| Crystal | Symmetry | Case | lab value | Functional | Remark | Calculated band gap [eV] |
|---|---|---|---|---|---|---|
| Na$_2$Al$_2$SiSb | #99 | - | - | DFT (LDA) | - | 0.00 |
| ordered Ge$_{0.125}$Si$_{0.875}$C | #160 | - | - | GFN1-xTB (tight binding) | - | 2.18 |
| ordered Mg$_{0.5}$Zn$_{0.5}$O | #8 | - | Mg0.5Zn0.5O (alloy, P63mc): band gap = 4.5 eV (film) | r²SCAN+rVV10 | - | 2.18 |
| Nb$_2$NiCo$_3$ | #194 | - | - | DFT-r2SCAN | - | 0.00 |
| InScO$_3$ | #194 | - | - | GW (G₀W₀@PBE) | - | 3.59 |
| NaS | #221 | - | - | PBE+D3(BJ) | - | 0.00 |
| rutile ZnF$_2$ | #136 | +0.8% biaxial strain parallel to (001) | unstrained ZnF2 (P42/mnm): band gap = 7.0 eV | DFT-PBE | - | 3.45 |
| ordered Si$_{0.5}$Ge$_{0.5}$O$_2$ | #65 | - | - | DFT-HSE06 | - | 4.33 |
| ordered Ge$_{0.25}$Si$_{0.75}$ | #156 | external pressure of 0.5 GPa | - | revPBE | - | 0.48 |
| LiAsF$_6$ | #148 | -3% axial strain in the [11-20] direction | - | GW (G₀W₀@PBE) | - | 9.99 |
| GeBi$_2$STe$_3$ | - | ultrathin sheet | - | DFT-PBE | - | 0.34 |
| ordered In$_{1.5}$Ga$_{1.5}$N$_2$Sb | #156 | - | - | DFT-PBEsol | - | 0.00 |
| ordered WS$_{1.5}$Te$_{0.5}$ | #31 | - | - | DFT (LDA) | - | 0.42 |
| LaLu$_2$AlO$_6$ | #31 | - | - | DFT-HSE06 | - | 5.21 |
| TaNbC | #164 | - | - | RPBE | - | 0.00 |
| TaNbW2S8 | Pmm2 | - | - | PBE+D3(BJ) | - | 0.00 |
| half-Heusler ScNiBi | - | -2.4% biaxial strain parallel to (001) | - | DFT-PBEsol | doubtful: the gap is so narrow that the bands may be crossed or inverted | 0.10 |
| gamma-P3N5 | Imm2 | -3.6% biaxial strain in the (001) plane | P3N5 (amorphous): optical gap = 5.1 eV (film, approximate value) | HSE06@PBE | - | 4.00 |
| chalcopyrite ZnSiAs$_2$ | #122 | - | band gap = 1.7 eV | PBE+D2 | - | 0.87 |
| cubic HfO2 | Fm-3m | - | HfO2 (phase not stated): band gap = 5.8 eV | HSE06@PBE | - | 5.50 |
| BaTiF$_6$ | #148 | - | - | SCAN | doubtful: it relaxed to a cell whose proportions differ from the given one's by over 8% | 5.45 |
| KLaZr$_2$O$_6$ | #51 | - | - | TPSS | - | 3.48 |
| rhombohedral perovskite LaAlO$_3$ | - | +0.8% axial strain in the [1-100] direction | unstrained LaAlO3 (R-3c): band gap = 5.6 eV (single crystal, optical measurement) | HSE06@PBE | - | 5.39 |
| Ti$_6$CN$_5$ | #10 | shear strain of +1.12% between the [010] and [100] directions | - | DFT-PBEsol | - | 0.00 |